First-principles data

Crystal	Space group	Functional	Result	experiment
tetragonal ordered Mg$_{0.8}$Zn$_{0.2}$O	I4/mmm	hybrid DFT (HSE06)	average volume per atom 9.4 A^3/atom	-
hexagonal LiMnB$_4$	P6/mmm	DFT-PBE	maximum local magnetic moment 1.91 Bohr magnetons; magnetisation μ$_{0M}$ 0.00 T; magnitude of the spin polarisation of the Fermi-level density of states 0.0 %; magnetic energy difference ΔE = E$_{other}$ − E$_{FM}$ (lowest-energy other order) -3 meV per magnetic atom	-
orthorhombic NbVO$_5$	Cmcm	r2SCAN+rVV10	enthalpy of formation -2.60 eV/atom	-
BiCl3	P63/mmc	r2SCAN+rVV10	average volume per atom 32.2 A^3/atom	BiCl3 (Pna21): volume = 27.58 Å³/atom (diffraction)
tetragonal Li$_2$BaGeS$_4$	I-42m	vdW-DF-cx	average volume per atom 22.0 A^3/atom	-
monoclinic K$_3$PdF$_5$	C2/m	r2SCAN+rVV10	enthalpy of formation -2.52 eV/atom	-
tetragonal Zr$_2$P$_3$Se	P4mm	r2SCAN+rVV10	spin polarization of the current (negative for minority spin) 0.0 %; Fermi velocity (RMS average) 9.37 10⁵ m/s; lowest plasma frequency ω$_p$ along any direction 1.37 eV; ρ$_{0λ}$ 21.6 10⁻¹⁶ Ω m²; minimum ρλ over the transport axes 15.0 10⁻¹⁶ Ω m²; resistivity × electron MFP, worst axis 187.6 10⁻¹⁶ Ω m²	-
orthorhombic Al$_5$AsO$_9$	Cmc2$_1$	QSGW with the vertex	fundamental gap from vertex-corrected quasiparticle self-consistent GW 8.39 eV; E$_g$^dir (QSGW + vertex) 8.50 eV	-
orthorhombic RbLa$_2$CuTe$_2$S$_2$	Cmcm	DFT (r2SCAN)	density ρ 4.98 g/cm^3; energy of cohesion 4.58 eV/atom	-
monoclinic Cs$_2$Al$_2$O$_3$(O$_2$)	C2/m	hybrid DFT (HSE06)	computed smallest valence-to-conduction band separation at the same k-point 5.45 eV	-
trigonal La$_9$Sn$_3$C$_2$	P-3m1	DFT-PBEsol	computed band gap E$_g$ 0.00 eV	-
hexagonal Zr$_5$Sn$_4$	P6$_3$/mcm	PBEsol, Reuss's bound at 300 K	bulk modulus in the Reuss approximation at room temperature calculated with the PBEsol functional 110.6 GPa	-
cubic Ir$_2$BeGa	Fm-3m	DFT-PBEsol	room-temperature resistivity 2.7 uOhm cm	-
orthorhombic RbSrPSe$_2$S$_2$	Pnma	r2SCAN+rVV10	enthalpy of formation -1.29 eV/atom	-
triclinic HgVO$_3$	P-1	r2SCAN+rVV10	lowest zone-center optical phonon frequency 46 cm-1; highest optical phonon frequency for q → 0 including the nonanalytic term 1019 cm-1	-
CaSb2S4	R-3m	DFT (r2SCAN)	enthalpy of formation -0.83 eV/atom	-
orthorhombic VCr$_2$C$_2$	Cmcm	DFT (r2SCAN)	average volume per atom 9.6 A^3/atom	volume = 9.27 Å³/atom (diffraction)
trigonal BaSrBe$_2$Si$_2$	P-3m1	hybrid DFT (HSE06)	computed band gap E$_g$ 0.00 eV	-
Zn3P2F2	P-3m1	DFT (r2SCAN)	average volume per atom 16.2 A^3/atom	-
zinc-blende magnesium sulphide	-	PBEsol, at 300 K with vibrations	V(300 K) from PBEsol including phonons 22.75 A^3/atom	MgS (Fm-3m): volume = 17.61 Å³/atom (diffraction)
monoclinic K$_2$Zn$_2$O$_3$	P2$_1$/c	DFT (r2SCAN)	computed smallest valence-to-conduction band separation at the same k-point 2.03 eV	-
LiGa2	P63/mmc	anisotropic Eliashberg theory in PBEsol	T$_c$ obtained by solving the anisotropic Eliashberg equations 3.5 K	-
orthorhombic Sc$_4$CS$_2$	Cmmm	anisotropic Eliashberg theory in r2SCAN	Tc within anisotropic Migdal-Eliashberg theory at the r2SCAN level 0.0 K	-
orthorhombic Ta$_2$NbN$_5$	Cmcm	DFT (r2SCAN)	density ρ 8.52 g/cm^3; energy of cohesion 6.99 eV/atom	-